{"formula": "CoNiW2As4", "sg": "P-3m1", "xc": "LDA", "cell volume per atom [Å³ per atom]": 15}
{"formula": "ordered MgS0.5Se0.5", "sg": "P-4m2, no. 115", "case": "-2.4% [001] uniaxial strain", "xc": "PET-MAD-S 1.6 (machine-learned potential)", "cell volume per atom [Å³ per atom]": 24}
{"formula": "GaAl2As3", "sg": "P3m1, no. 156", "case": "(11-20) in-plane biaxial strain of +1.6%", "xc": "LDA", "cell volume per atom [Å³ per atom]": 23}
{"formula": "NaGaSi", "sg": "P63/mmc", "xc": "HSE06", "cell volume per atom [Å³ per atom]": 23}
{"formula": "LiZnN (lithium zinc nitride)", "sg": "F-43m, no. 216", "xc": "LDA", "cell volume per atom [Å³ per atom]": 9, "experiment": "volume = 9.67 Å³/atom (diffraction)"}
{"formula": "Pt5IrSi3", "sg": "Amm2, no. 38", "xc": "PET-OMat-S (machine-learned potential)", "cell volume per atom [Å³ per atom]": 15}
{"formula": "WAg2Ni", "sg": "Pmmm, no. 47", "xc": "r2SCAN", "cell volume per atom [Å³ per atom]": 15}
{"formula": "ordered CuIn0.5Al0.5Se0.5S1.5", "sg": "P1, no. 1", "xc": "r2SCAN+rVV10+SOC", "cell volume per atom [Å³ per atom]": 20}
{"formula": "Ti2Se", "sg": "P63/mmc, no. 194", "xc": "r2SCAN", "cell volume per atom [Å³ per atom]": 18, "experiment": "Ti2Se (Pnnm): volume = 16.46 Å³/atom (diffraction)"}
{"formula": "Co2Si (dicobalt silicide)", "sg": "P-62m, no. 189", "xc": "r2SCAN", "cell volume per atom [Å³ per atom]": 11, "experiment": "Co2Si (Pnma): volume = 10.89 Å³/atom (diffraction)"}
{"formula": "Li2LaO6I", "sg": "R-3, no. 148", "case": "at 8 GPa", "xc": "vdW-DF-C09", "cell volume per atom [Å³ per atom]": 12}
{"formula": "BaHBrCl", "sg": "Pm, no. 6", "case": "at 1 GPa", "xc": "r2SCAN+SOC", "cell volume per atom [Å³ per atom]": 26}
{"formula": "Li3YSc2S3Te3", "sg": "P31m, no. 157", "case": "(10-10) in-plane biaxial strain of +1.6%", "xc": "HISS", "cell volume per atom [Å³ per atom]": 25}
{"formula": "WMo2Cr", "sg": "F-43m, no. 216", "case": "(001) in-plane biaxial strain of -0.75%", "xc": "LAK", "cell volume per atom [Å³ per atom]": 15}
{"formula": "SnTiO3", "sg": "P21/m", "xc": "PBEsol", "cell volume per atom [Å³ per atom]": 14}
{"formula": "ordered Ga0.4Al0.6P0.6As0.4", "sg": "R3m, no. 160", "case": "(0001) in-plane biaxial strain of +0.5%", "xc": "PBEsol", "cell volume per atom [Å³ per atom]": 21}
{"formula": "Ti2CuGe", "sg": "P4/mmm, no. 123", "xc": "optPBE-vdW", "cell volume per atom [Å³ per atom]": 15}
{"formula": "Ta3NbAs4", "sg": "C2", "xc": "r2SCAN", "cell volume per atom [Å³ per atom]": 17}
{"formula": "ordered Zr2In0.5Al0.5", "sg": "P-6m2, no. 187", "xc": "r2SCAN", "cell volume per atom [Å³ per atom]": 21}
{"formula": "VRu2Zn", "sg": "P4/mmm, no. 123", "case": "at 4 GPa", "xc": "r2SCAN+SOC", "cell volume per atom [Å³ per atom]": 13}
{"formula": "ordered BaZr0.5Ti0.5N2", "sg": "P4mm, no. 99", "case": "(001) in-plane biaxial strain of +2.4%", "xc": "LAK", "cell volume per atom [Å³ per atom]": 18}
{"formula": "CoAuSn4", "sg": "P4/mmm, no. 123", "xc": "r2SCAN", "cell volume per atom [Å³ per atom]": 22}
{"formula": "Ti2W4CN5", "sg": "P3m1", "xc": "PET-OMat-S (machine-learned potential)", "cell volume per atom [Å³ per atom]": 10}
{"formula": "RhPt2Sn", "sg": "P4/mmm, no. 123", "case": "+1.2% [110] uniaxial strain", "xc": "HSE06", "cell volume per atom [Å³ per atom]": 16}
{"formula": "AlB2-type tantalum diboride", "xc": "HSE06", "cell volume per atom [Å³ per atom]": 9, "experiment": "volume = 8.90 Å³/atom (diffraction)"}
{"formula": "YZrNi4Al2", "sg": "P-6m2", "xc": "HSE12s+SOC", "cell volume per atom [Å³ per atom]": 15}
{"formula": "PtSnTe3S", "sg": "P3m1, no. 156", "case": "+1% [11-20] uniaxial strain", "xc": "rev-vdW-DF2", "cell volume per atom [Å³ per atom]": 27}
{"formula": "SrGe2 (strontium digermanide)", "sg": "I41/amd, no. 141", "xc": "vdW-DF2", "cell volume per atom [Å³ per atom]": 29, "experiment": "SrGe2 (P-3m1): volume = 25.11 Å³/atom (diffraction)"}
{"formula": "Cs2LaBiS4", "sg": "P2/m, no. 10", "xc": "PBEsol", "cell volume per atom [Å³ per atom]": 31}
{"formula": "Sr2HfSnO6", "sg": "C2/m, no. 12", "xc": "PBEsol", "cell volume per atom [Å³ per atom]": 13}
{"formula": "ordered TiTe2.5S0.5", "sg": "Pm, no. 6", "xc": "r2SCAN+D3(BJ)", "cell volume per atom [Å³ per atom]": 26}
{"formula": "CaPt2Ge2", "sg": "I4/mmm", "xc": "r2SCAN-L", "cell volume per atom [Å³ per atom]": 19}